PBEsol predicts that VNbO4 in P-421m has a volume of 10.8 Å3/atom.
PET-OMat-S (machine-learned potential) predicts that HfTiNbN3 in I4mm has a volume of 10.9 Å3/atom.
PBEsol predicts that Mg3PAs in Pmm2 has a volume of 22.7 Å3/atom.
PET-OMat-S (machine-learned potential) gives Mg6Sb3As in R-3m a volume of 28.2 Å3/atom.
MACE-MPA-0 (machine-learned potential) gives V2STe2 in P-6m2 a volume of 24.1 Å3/atom.
SevenNet-l3i5 (machine-learned potential) gives gray arsenic a volume of 23.4 Å3/atom. Experimentally, As (R-3m) has a volume of 21.52 Å³/atom (299 K, diffraction).
PET-MAD-S 1.6 (machine-learned potential) predicts that SnSiC2 in Imm2 has a volume of 13.6 Å3/atom.
r2SCAN gives TaNbC2 in R-3m a volume of 11.2 Å3/atom.